First-principles data

Formula  Symmetry  Case  Method  Calculated lowest direct band-gap energy E_dir [eV]  lab value
beta-trisilicon tetranitride  -  -  DD-RSH-CAM  7.240  Si3N4 (γ, spinel, Fd-3m): band gap 5.05 eV
AlB4N4P  R3m  -  hybrid DFT (HSE06)  2.357  -
Sr2ScSbO6  I4/m  +1.6% biaxial strain in the (110) plane  DD-r2SCANH  6.650  -
3C-aluminium nitride  -  +3.6% shear deformation between [001] and [110]  mBJ  5.169  AlN (F-43m): smallest direct gap 5.93 eV (film, spectroscopic ellipsometry)